Calculated properties

crystal; space group; system; theory; result; experiment
LiGaO2; Pna21; -; HSE06; theoretical E_g^dir 5.09 eV; band gap 5.6 eV (powder, optical band gap)
ZrRhSb; P6₃mc; -; r2SCAN; heat of formation -0.95 eV atom⁻¹; -
Pb₂ZrTiO₆; Cm; -; r2SCAN+rVV10; net spin moment 0.00 μB per atom; -
LuMg₂Zn₄; I4/mmm; -; r2SCAN; "min. optical phonon freq. 46 1/cm; ω_max(Γ) without LO-TO splitting 399 1/cm; ν(Lu) with the other atoms fixed 78 1/cm"; -
NaTh₂ScBi₄; R-3m; -; r2SCAN; "ρ 8.53 g/cc; E_coh 3.97 eV atom⁻¹"; -
Ba2Rh3Pd; R-3m; -; r2SCAN+rVV10; heat of formation -0.28 eV atom⁻¹; -
hexagonal BaI₂; -; -; r2SCAN, of the electrons alone, at long wavelengths; "index of refraction 2.012; n_max − n_min 0.029"; -
InGaS₃; Cmc2₁; -; G0W0 from r2SCAN (with r2SCAN's spin-orbit coupling added); "theoretical E_g^dir (G0W0+SOC) 3.18 eV; smallest vertical gap minus band gap by single-shot GW including spin-orbit effects 0.15 eV"; -
MoPoO₄(SO₄); P3m1; -; r2SCAN; "ρ 5.12 g/cc; E_hull (compound itself excluded from the hull) 27 meV atom⁻¹; E_coh 4.57 eV atom⁻¹"; -
Ba₂IrO₄; I4/mmm; -; r2SCAN, from the optical spectrum; ω_p,intra 2.49 eV; -
AuCrSe₄; P2/m; -; r2SCAN; net spin moment 0.00 μB per atom; -
Cd₃O₂Cl₂; P2₁/c; start: r²SCAN; G0W0 from r2SCAN; "smallest direct energy gap from single-shot GW with r²SCAN orbitals and eigenvalues 3.19 eV; offset of the smallest direct gap above the band gap in G0W0 starting from r2SCAN 0.20 eV"; -